Computed values

r2SCAN+D3(BJ) gives 2H-niobium(IV) sulfide a lattice parameter along the a axis of 3.330 Å and a c-axis length of 11.93 Å. Measurements on NbS2 (P63/mmc) find a = 3.33, c = 11.95 Å (X-ray diffraction).

PBEsol gives a Se atom occupying an In lattice site (SeIn) in thortveitite-type indium digermanate (site fraction 1/6) a lattice parameter along the a axis of 6.681 Å, a b-axis lattice constant of 8.911 Å, a c-axis length of 4.921 Å and a change in average atomic volume of 0.436 %.

HSE06 gives a Cl atom occupying a F lattice site (ClF) (next to 6 K) in FrK2F3 [P-3m1] (3.7% Cl-doped) a lattice parameter along the a axis of 4.028 Å, a c-axis length of 9.894 Å, an average of the 6 shortest interatomic distances from the doping site of 2.978 Å and a change in average atomic volume of 2.231 %.

r2SCAN predicts that Zr2RuGa8 [P4/mmm] has a lattice parameter along the a axis of 4.149 Å and a c-axis length of 10.82 Å.

r2SCAN gives an ultrathin sheet of VTaCSe2 a lattice parameter along the a axis of 3.240 Å and a vertical distance between the top and bottom atoms of 5.679 Å.

r2SCAN gives a Cd atom occupying an In lattice site (CdIn) (site 1 of 2) in Au13In3 [P-6m2] (site fraction 1/6) a lattice parameter along the a axis of 5.899 Å, a c-axis length of 9.632 Å, an average of the 12 shortest interatomic distances from the doping site of 2.947 Å and a change in average atomic volume of -0.241 %.

r2SCAN predicts that SrRhZn [P4/nmm] has a lattice parameter along the a axis of 4.541 Å, a c-axis length of 6.864 Å, a crystal density of 6.006 g/cm^3, an average nearest-neighbor distance ⟨d_NN⟩ of 2.714 Å and a shortest nearest-neighbor distance of 2.532 Å.

r2SCAN predicts that tungstia [P63/mcm] has a lattice parameter along the a axis of 7.451 Å and a c-axis length of 7.498 Å. When it is measured, a = 7.324, c = 7.663 Å (powder X-ray diffraction).

r2SCAN predicts that Pd3Ni3Sn2 [Pmmm] has a lattice parameter along the a axis of 3.879 Å, a b-axis lattice constant of 3.879 Å and a c-axis length of 7.630 Å.

r2SCAN predicts that a Pt atom occupying an Ir lattice site (PtIr) (5-fold site) in LaIr2SnGe [Cmme] (site fraction 1/12) has a lattice parameter along the a axis of 6.271 Å, a b-axis lattice constant of 6.255 Å, a c-axis length of 10.45 Å, an average of the 5 shortest interatomic distances from the doping site of 2.568 Å and a change in average atomic volume of 0.262 %.

r2SCAN gives Hg substituting for Al in AlB4N5 [I-4] (1 in 4) a lattice parameter along the a axis of 5.994 Å, a c-axis length of 3.848 Å, an average of the 4 shortest interatomic distances from the doping site of 2.054 Å and a change in average atomic volume of 3.138 %.

r2SCAN gives a Re atom occupying a Fe lattice site (ReFe) in L12 Ni3Fe [Pm-3m] (site fraction 1/8) a lattice parameter along the a axis of 3.524 Å, an average of the 12 shortest interatomic distances from the doping site of 2.505 Å and a change in average atomic volume of 0.923 %.

r2SCAN gives Lu substituting for Sc (site 3 of 3) in Y2Sc3In2N7 [R3m] (1 in 9) a lattice parameter along the a axis of 3.321 Å, a c-axis length of 56.04 Å, an average of the 6 shortest interatomic distances from the doping site of 2.337 Å and a change in average atomic volume of 0.728 %.

r2SCAN predicts that CaTi2O4 [Cmcm] has a lattice parameter along the a axis of 3.072 Å, a b-axis lattice constant of 9.703 Å and a c-axis length of 10.03 Å. In experiments on it, a = 9.718, b = 9.96, c = 3.14 Å (orthorhombic CaTi2O4 type (Bbmm), Bbmm setting, single crystal X-ray diffraction, on the paper's own axes).

PBEsol gives K2NaInP2 [C2/c] a lattice parameter along the a axis of 9.314 Å, a b-axis lattice constant of 14.85 Å and a c-axis length of 6.583 Å.

PBEsol gives Mn substituting for W in NbWMo6 [P4/mmm] (1 in 4) a lattice parameter along the a axis of 4.439 Å, a c-axis length of 6.282 Å, an average of the 8 shortest interatomic distances from the doping site of 2.696 Å and a change in average atomic volume of -0.791 %.